Q: What does PET-OMAD-S (machine-learned potential) give for RhCu4Al5 [C2/m] (+4.5% biaxial strain in the (010) plane)?
A: The V/N is 14.6 Å^3/atom.

In experiments on Pt2Si (I4/mmm), the formation enthalpy is -213.4 kJ/mol, or -0.73719 eV/atom.
Q: What does WC give for Pt2Si [P63/mmc] (remark: doubtful: it includes the strain energy of another functional's geometry)?
A: The formation energy from the elements is -0.47 eV per atom.

Task: estimate the DFT (PBEsol) result for monoclinic lead cadmium zinc selenide (PbCd2ZnSe4) [Cm].
Answer: CBM effective mass 0.21 m_0

Q: What does DFT (PBEsol) give for C15 HoAl2 (+2.4% strain applied along the [001] axis) (remark: not the ground state)?
A: The calculated electronic band gap is 0.00 eV.

Task: estimate the TASK result for trigonal sodium iron aluminum hydride (NaFeAlH6) [P312] ((0001) in-plane biaxial strain of +0.75%) (remark: doubtful).
Answer: hole eff. mass (directional harmonic avg.) 7.042 m_0

Q: What does TPSS give for tetragonal AlB4N5 [I-4] (+1.5% strain applied along the [001] axis)?
A: The V/N is 6.8 Å^3/atom.

Task: estimate the PBEsol+DMFT result for orthorhombic Ti3B2O [Immm].
Answer: largest paramagnetic-state d-shell local moment at long times 0.039 μ_B, maximum short-time (τ = 0) d-shell moment 1.511 μ_B and quasiparticle mass enhancement 1.098

Q: What does SevenNet-l3i5 (machine-learned potential) give for orthorhombic Fe-Co-Pt-Ni compound Fe6Co2Pt3Ni [Amm2] ((100) in-plane biaxial strain of +2.25%)?
A: The V/N is 12.9 Å^3/atom.

Q: What does HLE17 give for SrZrTeO6 [P312] (at 3 GPa)?
A: The CBM effective mass is 0.81 m_0.

Q: What does DFT (PBEsol) give for CsNpAgS3 [Cmcm] (+3.6% biaxial strain in the (001) plane, other dimensions held)?
A: The density of states within about 0.4 eV of the Fermi energy is 1.008 states/eV per atom, the degree of spin polarisation around EF is 100 %, the largest on-site spin moment is 3.006 μ_B, the energy relative to the unstrained structure is 15.26 meV per atom and the average in-plane stress (σxx + σyy)/2 (tensile > 0) is 2.378 GPa.

Experimentally, C6H6 (Pbca) has a volume of 10.30 Å³/atom (150 K, diffraction).
Q: What does r2SCAN+D3(BJ) give for orthorhombic benzene (C6H6)?
A: The V/N is 9.3 Å^3/atom.

Task: estimate the PET-OMat-S (machine-learned potential) result for tetragonal Co-Fe-Pd compound Co2FePd [P4/nmm].
Answer: elastic constant C44 107.0 GPa, VRH Poisson's ratio 0.331, longitudinal sound velocity vl (polycrystalline) 5.243 km/s, shear sound speed (polycrystalline) 2.637 km/s and ΘD (elastic) 380.8 K

In experiments on unstrained InSe (hexagonal layered), the smallest direct gap is 1.4 eV.
Task: estimate the HISS result for monoclinic indium selenide (InSe) [C2/m] (+2% strain applied along the [100] axis) (remark: doubtful: the k-points may have missed a band edge, or a crossing of bands).
Answer: calculated minimum direct band gap 2.296 eV

Task: estimate the TASK result for monoclinic Ta-W-Mo compound Ta2WMo6 [C2/m].
Answer: density of states within about 0.2 eV of the Fermi energy 0.442 states/eV per atom

Task: estimate the SCAN0 result for monoclinic C10H8N6 [P2_1/c] (strained +3.38% in shear between [100] and [010]).
Answer: calculated minimum direct band gap 5.202 eV

Q: What does r2SCAN+rVV10 give for triclinic C6H10Cl4N4Pt [P-1] (P = 1.5 GPa) (remark: doubtful)?
A: The hole eff. mass (directional harmonic avg.) is 3.412 m_0.

Experiment gives unstrained FeCoPtNi (alloy, Fm-3m) a saturation moment per atom of 1.452 μB (50 K, isothermal magnetization).
Task: estimate the vdW-DF-C09 result for monoclinic Fe-Co-Pt-Ni compound FeCoPtNi [P2/m] (under biaxial strain of +2% in the (100) plane, other dimensions fixed).
Answer: net spin moment 1.37 Bohr magnetons per atom

Task: estimate the DFT (r2SCAN) result for orthorhombic ordered MnGa0.25Al0.75 [Pmmm] (moments aligned ferromagnetically).
Answer: V/N 13.4 Å^3/atom

Q: What does DFT (r2SCAN) give for monoclinic bismuth yttrium indium oxide (Bi2YInO6) [Pc] ((001) in-plane biaxial strain of +1.2%) (remark: doubtful)?
A: The CBM effective mass is 1.28 m_0.

Task: estimate the hybrid DFT (HSE06) result for tetragonal lanthanum bismuth indium oxide (La2Bi2In2O) [I4/mmm].
Answer: frequency of the lowest Γ-point optical mode (negative values denote imaginary frequencies) 42.54 1/cm

Task: estimate the SevenNet-l3i5 (machine-learned potential) result for tetragonal ordered Pd4Se0.5S0.5 [P-4] (-1.6% strain applied along the [100] axis).
Answer: energy relative to the unstrained structure 1.303 meV per atom and stress along the uniaxial loading direction (positive for tension) -1.648 GPa

Q: What does DFT (PBEsol) give for trigonal SrNiSO6 [P312]?
A: The V/N is 11.4 Å^3/atom.

Task: estimate the DFT-LDA result for Au2Zn3Ga3 [R32].
Answer: V/N 15.2 Å^3/atom

Q: What does hybrid DFT (HSE06) give for n = 2 Ruddlesden–Popper Sr3Ti2O7?
A: The calculated minimum direct band gap is 3.716 eV.

Q: What does MACE-MPA-0 (machine-learned potential) give for PuIr3B2 [P6/mmm] (+1.6% biaxial strain in the (0001) plane)?
A: The frequency of the lowest Γ-point optical mode (negative values denote imaginary frequencies) is 67.17 1/cm.

Q: What does MACE-MPA-0 (machine-learned potential) give for orthorhombic Co-Ag-Fe compound Co4AgFe [Pmm2]?
A: The Voigt–Reuss–Hill shear modulus is 59.80 GPa, the Hill Young's modulus EH is 158.4 GPa, the VRH Poisson's ratio is 0.324, the longitudinal sound velocity vl (polycrystalline) is 5.087 km/s, the shear sound speed (polycrystalline) is 2.594 km/s and the ΘD (elastic) is 373.5 K.

Q: What does mBEEF give for orthorhombic In-Ni compound InNi4 [Immm] (moments aligned ferromagnetically)?
A: The net spin moment is 0.48 Bohr magnetons per atom.

Q: What does revTPSS give for MoCoSi [Pnma]?
A: The density of states within about 0.4 eV of the Fermi energy is 0.812 states/eV per atom.

Task: estimate the DFT (r2SCAN) result for tetragonal gold indium sulfide (AuInS2) [P4_2/m] ((001) in-plane biaxial strain of +0.5%) (remark: doubtful: it relaxed to a cell whose proportions differ from the given one's by over 8%).
Answer: V/N 30.1 Å^3/atom

Q: What does EAM (force field) give for rhombohedral Al-W compound Al2W5 [R-3m]?
A: The frequency of the lowest Γ-point optical mode (negative values denote imaginary frequencies) is 118.6 1/cm.

Task: estimate the BEEF-vdW result for orthorhombic Mn-Fe-Pd-Pt compound MnFe3PdPt5 [Pmm2] (same cell size and shape as MnFe3PdNi5).
Answer: net spin moment 1.19 Bohr magnetons per atom

Task: estimate the DFT (PBEsol) result for monoclinic copper mercury aluminum telluride (CuHgAlTe3) [Cm].
Answer: ΘD (elastic) 194.8 K